DFT results

Crystal  Symmetry  Case  measured  Theory  Remark  Result
C21H14ClNO  P-1  -  -  r2SCAN+rVV10  -  ΔE_f 0.0 eV atom⁻¹
tetragonal Cr3NiRh4  I4/mmm  -  -  DFT (r2SCAN)  -  K_0 195 GPa
tetragonal CuCm2O4  I4/mmm  -  -  r2SCAN+U  -  largest sphere-integrated spin magnetisation 6.33 μB
monoclinic KNaCeSe3  P21/m  -  -  r2SCAN+rVV10  -  Ce–Se nearest-neighbor distance 2.71 Å; Na–Se nearest-neighbor distance 2.95 Å; K–Se nearest-neighbor distance 3.18 Å
NaFe3(PO4)3  C2/c  -  -  r2SCAN+U  -  electron mass parallel to the b-axis 9.2 m_0; electron mass parallel to the c-axis 33 m_0
perovskite-type ErRh3B  -  -  -  DFT (r2SCAN)  -  total magnetic moment μ_tot excluding 4f electrons 0.48 μB per formula unit; magnetization excluding 4f moments 0.078 T; degree of spin polarisation at the Fermi energy in per cent (4f moments omitted) 5
TiIrAu  C2/m  193Ir Mössbauer spectrum  -  DFT (r2SCAN)  -  Ir IS vs. Ir metal 0.84 mm/s
monoclinic Ba8Au5  C2/m  -  -  DFT (r2SCAN)  -  N(E_F) 0.80 per eV per atom
tetragonal Zr5Co4Zn  P4/mmm  -  -  DFT (r2SCAN)  metallic, and in good metals electrons carry most of the heat  B/G ratio 2.05; longitudinal wave speed c_L 5.34 km s⁻¹; shear-wave speed c_s 2.90 km s⁻¹; average acoustic velocity 3.24 km s⁻¹; Debye temp. 376 K; glass limit of κ_lat 0.94 W/m·K
trigonal Sr2Zn2O2SeS  P3m1  -  -  DFT (r2SCAN)  -  3p-projected electron count per S site in the occupied bands 5.3; centroid of the occupied S 3p PDOS (E_VBM = 0) -2.39 eV
triclinic Fe7Sb10O18Br8  P-1  -  -  r2SCAN+U+rVV10  -  magnetic moment per atom 0.3 μB/atom
KLiAgPS4  I-4  -  -  DFT (r2SCAN)  -  centroid of the occupied S 3p PDOS (E_VBM = 0) -2.85 eV
rhombohedral Sc4RhPd2  R-3m  -  -  DFT (r2SCAN)  -  ε′(633 nm) -2.9; ε_2 at 633 nm 13
Sr2U(SeH)Se4  Cmc21  -  -  r2SCAN+rVV10  -  6d-projected electron count per U site in the occupied bands 2.7; 5f-projected electron count per U site in the occupied bands 2.8; centroid of the occupied U 5f PDOS (E_VBM = 0) -0.71 eV; 1s-projected electron count per H site in the occupied bands 0.6; centroid of the occupied H 1s PDOS (E_VBM = 0) -4.49 eV; 4p-projected electron count per Se site in the occupied bands 4.7
monoclinic BaMg3In2  C2/m  -  -  DFT (r2SCAN)  -  N(E_F) 0.48 per eV per atom
rhombohedral LaMgCu2  R-3m  -  -  DFT (r2SCAN)  -  unscreened intraband plasma energy 4.89 eV; minimum unscreened plasma energy over polarizations 3.18 eV; lowest plasmon energy ħω_pl 11.64 eV; negative of the ratio of the real to the imaginary part of the permittivity at 633 nm 0.40; percentage of solar radiation absorbed by an opaque slab 38 %; fraction of daylight transmitted by a 10-nm-thick film 33 %
La2Zn17  R-3m  -  formation enthalpy -473 kJ/mol (give or take 0.036, at 298 K, by solution calorimetry in tin)  DFT (r2SCAN)  -  ΔE_f -0.3 eV atom⁻¹
triclinic C12H8AgF3N2O4S  P-1  -  -  r2SCAN+rVV10  -  principal component of the electric field gradient at the silver site -18.3 ×10²¹ V/m²; asymmetry parameter η of the Ag EFG tensor 0.19; principal component of the electric field gradient at the sulfur site 2.79 ×10²¹ V/m²; asymmetry parameter η of the S EFG tensor 0.15; magnitude of the S quadrupole coupling constant 4.69 MHz; max. NQR freq. (S) 2.35 MHz
hexagonal Zr5Al3S  P63/mcm  -  -  DFT (r2SCAN)  -  Zr 4d contribution to N(E_F) in states per eV per Zr atom 0.84; Al 3p contribution to N(E_F) in states per eV per Al atom 0.20; S 3p contribution to N(E_F) in states per eV per S atom 0.065
triclinic NaUO2(AsO4)  P-1  -  -  DFT (r2SCAN)  -  E(VB) − E(VB−1) 0.31 eV
triclinic Ce2Te4O11Cl2  P-1  -  -  DFT (r2SCAN)  -  45 component of the elastic stiffness tensor in Voigt notation -2.7 GPa; 46 component of the elastic stiffness tensor in Voigt notation 2.3 GPa; 56 component of the elastic stiffness tensor in Voigt notation 2.4 GPa
triclinic SrZnF6  P-1  -  -  DFT (r2SCAN)  -  44 component of the elastic stiffness tensor in Voigt notation 33.5 GPa; 55 component of the elastic stiffness tensor in Voigt notation 29.5 GPa; 66 component of the elastic stiffness tensor in Voigt notation 24.5 GPa; 14 component of the elastic stiffness tensor in Voigt notation -9.7 GPa; 15 component of the elastic stiffness tensor in Voigt notation 6.8 GPa; 16 component of the elastic stiffness tensor in Voigt notation 13.5 GPa
rhombohedral KLiHg2Cl6  R-3  -  -  r2SCAN+rVV10  -  atomic volume 28 A^3/atom
tetragonal Sc4Co3Ga  P4/mmm  -  -  DFT (r2SCAN)  -  absorptive part of the interband relative permittivity at 3 eV 17; absorptive part of the interband relative permittivity at 5 eV 8.5